First-principles data

VBr3, sheet, +0.5% biaxial strain in its plane | LAK | largest spin moment on one atom 1.883 μB
TiCo2Hg (space group Fm-3m), on the lattice of TiCo2Sn | PBE | largest spin moment on one atom 0.000 μB | Poisson's ratio (Hill average) 0.369 | longitudinal speed of sound in a polycrystal 4.516 km/s | transverse speed of sound in a polycrystal 2.056 km/s | elastic Debye temperature 285.5 K
double perovskite Sr2NiMoO6 (space group I4/m, No. 87), uniaxial strain ∥ [100]: +1% | r2SCAN+rVV10 | largest spin moment on one atom 1.673 μB; vs lab value: unstrained Sr2NiMoO6 (I4/m): ordered moment = 1.92 μB (for Ni, 2 K, neutron powder diffraction)
CdMnS2 (space group Cm), -1.6% uniaxial strain along [010] | LDA | largest spin moment on one atom 4.461 μB
rhombohedral Ba3PdMnO6 (space group R-3c, No. 167) | PBE+U | largest spin moment on one atom 4.590 μB
hexagonal Co2InFeO5 (space group P63/mmc, No. 194) | r2SCAN | largest spin moment on one atom 4.040 μB
FePS3, free-standing 2D crystal | HSEsol | largest spin moment on one atom 3.499 μB
monoclinic Li3AuCr2O6 (space group C2/m, No. 12) | PBE+U | largest spin moment on one atom 2.960 μB
CoF2 (space group P42/mnm) | HSEsol | largest spin moment on one atom 2.765 μB; vs lab value: ordered moment = 2.57 μB (for Co, at a low temperature)
orthorhombic Li2MgNiF7 (space group Imma, No. 74) | PBE+U | largest spin moment on one atom 2.340 μB
orthorhombic RbMnInF6 (space group Imma, No. 74) | PBE+U | largest spin moment on one atom 4.670 μB
tetragonal Ag2MnSnS4 (space group I-42m, No. 121), ε_biax = -2% in the (001) plane | revPBE | largest spin moment on one atom 4.049 μB
monoclinic SnVOF5 (space group C2/m, No. 12) | PBE+U | largest spin moment on one atom 1.000 μB
orthorhombic Lu3Mn2Pb2Ge (space group Cmcm, No. 63) | PBE | largest spin moment on one atom 3.160 μB
tetragonal Sr2ZrVO6 (space group P4/mmm, No. 123), ε_biax = +3% in the (001) plane | HSE06 (remark: doubtful: the run may have ended in a false, metastable or unconverged electronic or spin state) | largest spin moment on one atom 0.913 μB
orthorhombic Sr4MnOsO8 (space group Cmmm, No. 65) | r2SCAN | largest spin moment on one atom 3.670 μB
CsFeSe2O8 (space group P321) | r2SCAN | largest spin moment on one atom 4.160 μB
Suzuki-type Li6CoCl8 | r2SCAN | largest spin moment on one atom 2.607 μB
NiZnSi2O6 (space group C2/c) | r2SCAN | largest spin moment on one atom 1.720 μB
tetragonal MnNi4B2Ge (space group I4/mcm, No. 140) | PBE | largest spin moment on one atom 2.440 μB
monoclinic MgCdFeF6 (space group C2/c, No. 15) | r2SCAN | largest spin moment on one atom 3.700 μB
monoclinic Na3NiF6 (space group P21/c, No. 14) | PBE+U | largest spin moment on one atom 2.330 μB
monoclinic Cs2RbNiF6 (space group C2/m, No. 12) | r2SCAN | largest spin moment on one atom 1.010 μB
shandite-type Co3Sn2S2, ε_biax = +0.5% in the (0001) plane | PBE | largest spin moment on one atom 0.361 μB | energy relative to the unstrained cell 0.393 meV/atom | mean in-plane stress, positive in tension 0.983 GPa; vs lab value: unstrained Co3Sn2S2 (rhombohedral shandite, R-3m): ordered moment = 0.3 μB (for Co, earlier transport measurements as cited)
Mg6Fe16P7 (space group Fm-3m) | PBE | largest spin moment on one atom 1.390 μB
orthorhombic Ba2LuMn3O7 (space group Pmmm, No. 47) | PBE+U | largest spin moment on one atom 4.320 μB
triclinic Na4CuPdF8 (space group P-1, No. 2), ε_biax = +2.4% in the (001) plane | PBEsol | largest spin moment on one atom 0.692 μB | energy relative to the unstrained cell 2.565 meV/atom | mean in-plane stress, positive in tension 1.240 GPa
orthorhombic Hf2Cr3B6 (space group Cmmm, No. 65) | PBE | largest spin moment on one atom 0.000 μB
triclinic Re2O4Cl5 (space group P1, No. 1), +1.5% (001) biaxial strain, out-of-plane dimension fixed | rev-vdW-DF2 | largest spin moment on one atom 0.708 μB | energy relative to the unstrained cell 0.107 meV/atom | mean in-plane stress, positive in tension 0.329 GPa
orthorhombic Pd2NiCd (space group Pmm2, No. 25), spin-polarized, FM | LDA+SOC | largest spin moment on one atom 0.245 μB
Cs2K2Mn3O6 (space group C2/m) | r2SCAN | largest spin moment on one atom 3.520 μB
rhombohedral FeF3 (space group R-3c), +3% biaxial strain in the (0001) plane | PBE+U | largest spin moment on one atom 4.465 μB; vs lab value: unstrained FeF3 (rhombohedral, R-3c): ordered moment = 4.45 μB (for Fe, neutron diffraction)